DFT results

At the DFT (PBEsol) level, MnRhCoSi (space group F-43m) shows a unit cell dimension a of 5.761 Å, a crystallographic density Dx of 8.508 g/cm^3, an average nearest-neighbour interatomic distance of 2.494 Å, a shortest Si–neighbor distance in the first coordination shell of 2.494 Å and a longest Si–neighbour distance in the first coordination sphere of 2.494 Å.

According to DFT (r2SCAN), Sc3Co4Zn (space group R-3m) has a unit cell dimension a of 4.293 Å, a c lattice constant of 20.96 Å, a crystallographic density Dx of 6.490 g/cm^3 and an average nearest-neighbour interatomic distance of 2.547 Å.

According to hybrid DFT (HSE06), MgSn3PbSe5 (space group Cm) (uniaxial strain ∥ [001]: +1%) has a unit cell dimension a of 13.97 Å, a unit-cell parameter b of 4.195 Å, a c lattice constant of 10.53 Å, a crystallographic density Dx of 6.104 g/cm^3, an average nearest-neighbour interatomic distance of 2.828 Å and a shortest Mg–neighbor distance in the first coordination shell of 2.739 Å.

According to DFT (r2SCAN), BaIrO3 (space group P63/mmc) has a unit cell dimension a of 5.766 Å, a c lattice constant of 5.071 Å, a crystallographic density Dx of 8.588 g/cm^3 and an average nearest-neighbour interatomic distance of 2.198 Å. Experiment gives BaIrO3 (9R, C2/m) a density of 8.84 g/cm³ (crystallographic density).

At the DFT (r2SCAN) level, BaAl4 (space group I4/mmm) (under biaxial strain of +1.5% in the (001) plane) shows a unit cell dimension a of 4.628 Å, a c lattice constant of 11.23 Å, a crystallographic density Dx of 3.386 g/cm^3, an average nearest-neighbour interatomic distance of 2.881 Å, a shortest Ba–neighbor distance in the first coordination shell of 3.539 Å and a longest Ba–neighbour distance in the first coordination sphere of 3.639 Å. In experiments on unstrained BaAl4 (I4/mmm), the density is 3.54 g/cm³ (X-ray density). In experiments on unstrained BaAl4 (body-centred tetragonal, I4/mmm), a = 4.54, c = 11.16 Å.

At the DFT (r2SCAN) level, Sc3Y2Ga2N7 (space group R3m) (pressure: 3 GPa) shows a unit cell dimension a of 3.221 Å, a c lattice constant of 54.17 Å, a crystallographic density Dx of 5.630 g/cm^3, an average nearest-neighbour interatomic distance of 2.241 Å, a shortest Y–neighbor distance in the first coordination shell of 2.339 Å and a longest Y–neighbour distance in the first coordination sphere of 2.364 Å.

According to HSE06+D3, C8H9BrN2O3 (space group P-1) has a unit cell dimension a of 7.770 Å, a unit-cell parameter b of 8.335 Å, a c lattice constant of 9.360 Å, a crystallographic density Dx of 1.760 g/cm^3 and an average nearest-neighbour interatomic distance of 1.152 Å. Experiment gives it a = 7.768, b = 8.497, c = 9.342 Å (298 K, on the paper's own axes).

According to DFT (PBEsol), Mn3Fe3PtCo (space group P4mm) (under biaxial strain of +1.5% in the (001) plane) (remark: doubtful) has a unit cell dimension a of 3.587 Å, a c lattice constant of 6.998 Å, a crystallographic density Dx of 10.81 g/cm^3, an average nearest-neighbour interatomic distance of 2.447 Å, a shortest Fe–neighbor distance in the first coordination shell of 2.442 Å and a longest Fe–neighbour distance in the first coordination sphere of 2.590 Å.

At the DFT (r2SCAN) level, Ti5CuAl4 (space group P4/mmm) shows a unit cell dimension a of 2.809 Å, a c lattice constant of 19.83 Å, a crystallographic density Dx of 4.359 g/cm^3 and an average nearest-neighbour interatomic distance of 2.774 Å.

According to DFT (PBEsol), FeCoNi3 (space group Cmcm) has a unit cell dimension a of 3.519 Å, a unit-cell parameter b of 17.29 Å, a c lattice constant of 3.468 Å, a crystallographic density Dx of 9.156 g/cm^3 and an average nearest-neighbour interatomic distance of 2.442 Å.

According to DFT (r2SCAN), BaMgZn2 (space group R3m) (remark: doubtful: the k-mesh, or the interpolation on it, may be too coarse) has a unit cell dimension a of 4.501 Å and a c lattice constant of 18.78 Å.

According to r2SCAN+D3(BJ), Sc2GeAt2 (space group R-3m) (under biaxial strain of -3% in the (0001) plane) has a unit cell dimension a of 3.930 Å, a c lattice constant of 31.88 Å, a crystallographic density Dx of 6.805 g/cm^3, an average nearest-neighbour interatomic distance of 2.841 Å, a shortest Ge–neighbor distance in the first coordination shell of 2.700 Å and a longest Ge–neighbour distance in the first coordination sphere of 2.700 Å.

According to DFT (r2SCAN), β-tellurium trioxide has a unit cell dimension a of 4.936 Å, a c lattice constant of 13.06 Å, a crystallographic density Dx of 6.349 g/cm^3 and an average nearest-neighbour interatomic distance of 1.914 Å. Experimentally, it has a = 4.9, c = 13.02 Å (powder X-ray diffraction) and a density of 5.07 g/cm³.

At the DFT (r2SCAN) level, moissanite-6H (silicon carbide) (input structure in space group P63mc) shows a unit cell dimension a of 3.078 Å, a c lattice constant of 15.11 Å, a crystallographic density Dx of 3.222 g/cm^3, an average nearest-neighbour interatomic distance of 1.885 Å and a d_min(Si–any atom) of 1.884 Å. Experimentally, it has a = 3.081, c = 15.17 Å (6H, 298 K) and a density of 3210 kg/m³ (6H, 300 K).

At the DFT (r2SCAN) level, ZrTi3Ge2 (space group Fmm2) (uniaxial strain ∥ [100]: +1.6%) shows a unit cell dimension a of 5.248 Å, a unit-cell parameter b of 9.025 Å, a c lattice constant of 8.773 Å, a crystallographic density Dx of 6.075 g/cm^3, an average nearest-neighbour interatomic distance of 2.676 Å and a shortest Ge–neighbor distance in the first coordination shell of 2.624 Å.

At the r2SCAN+rVV10 level, VSn2PtS8 (space group P-3m1) (ferromagnetic) shows a unit cell dimension a of 3.557 Å, a c lattice constant of 22.70 Å, a crystallographic density Dx of 4.942 g/cm^3 and an average nearest-neighbour interatomic distance of 2.477 Å.

According to DFT (r2SCAN), Cu2HgSnSe2S2 (space group Fmm2) has a unit cell dimension a of 8.087 Å, a unit-cell parameter b of 8.098 Å, a c lattice constant of 11.23 Å, a crystallographic density Dx of 6.039 g/cm^3, an average nearest-neighbour interatomic distance of 2.391 Å and a shortest Cu–neighbor distance in the first coordination shell of 2.298 Å.

At the DFT (r2SCAN) level, Ag2ZnSiSe2Te2 (space group C2) shows a unit cell dimension a of 13.93 Å, a unit-cell parameter b of 5.829 Å, a c lattice constant of 5.788 Å, a crystallographic density Dx of 5.579 g/cm^3, an average nearest-neighbour interatomic distance of 2.476 Å and a lattice angle β of the conventional cell of 113.9 degrees.

According to r2SCAN+rVV10, Sn2ZrS3Te3 (space group P3m1) (uniaxial strain ∥ [11-20]: -0.8%) has a unit cell dimension a of 3.863 Å, a c lattice constant of 19.20 Å, a crystallographic density Dx of 5.435 g/cm^3, an average nearest-neighbour interatomic distance of 2.733 Å, a shortest Sn–neighbor distance in the first coordination shell of 2.622 Å and a longest Sn–neighbour distance in the first coordination sphere of 2.900 Å.

According to DFT (r2SCAN), HfZr3Co4Ni4In4 (space group P-43m) has a unit cell dimension a of 6.290 Å, a crystallographic density Dx of 9.220 g/cm^3 and an average nearest-neighbour interatomic distance of 2.715 Å.

According to DFT (r2SCAN), Ca2Pt2GaSn3 (space group Cm) has a unit cell dimension a of 10.82 Å, a unit-cell parameter b of 4.384 Å, a c lattice constant of 7.379 Å, a crystallographic density Dx of 8.501 g/cm^3, an average nearest-neighbour interatomic distance of 2.783 Å and a lattice angle β of the conventional cell of 90.17 degrees.

According to DFT (r2SCAN), CoPd2AuIn2 (space group P-4m2) has a unit cell dimension a of 3.887 Å, a c lattice constant of 6.963 Å, a crystallographic density Dx of 11.02 g/cm^3 and an average nearest-neighbour interatomic distance of 2.717 Å.

According to DFT (PBEsol), Ag2CuS2 (space group P2_1/c) (pressure: 4 GPa) has a unit cell dimension a of 3.372 Å, a unit-cell parameter b of 8.142 Å, a c lattice constant of 6.224 Å, a crystallographic density Dx of 6.929 g/cm^3, an average nearest-neighbour interatomic distance of 2.350 Å and a shortest Cu–neighbor distance in the first coordination shell of 2.273 Å.

According to hybrid DFT (HSE06), Sr2AlBiO6 (space group I4/m) has a unit cell dimension a of 5.566 Å, a c lattice constant of 8.040 Å, a crystallographic density Dx of 6.764 g/cm^3 and an average nearest-neighbour interatomic distance of 2.075 Å.